{"formula": "ScInSi2O7", "sg": "C2", "xc": "PET-OMAD-S (machine-learned potential)", "shear modulus (Hill average) [GPa]": 65.10, "Young's modulus (Hill average) [GPa]": 172.0, "highest zone-centre vibration of the computed cell [cm⁻¹]": 1122, "energy of mixing from Sc2Si2O7 and In2Si2O7 in the C2/m structure [meV/atom]": 3.673, "Poisson's ratio (Hill average)": 0.321, "longitudinal speed of sound in a polycrystal [km/s]": 7.663}
{"formula": "La2Se3", "sg": "#164", "xc": "DFT-LDA", "volume [Å³ per atom]": 28}
{"formula": "hexagonal MoP", "xc": "r2SCAN meta-GGA", "resistivity at 300 K [μΩ cm]": 11}
{"formula": "delafossite CuGaO2", "case": "uniaxial strain ε = +2.4% along [0001]", "xc": "DFT-LDA", "volume [Å³ per atom]": 11, "experiment": "unstrained CuGaO2 (R-3m): volume 11.32 Å³/atom (diffraction)"}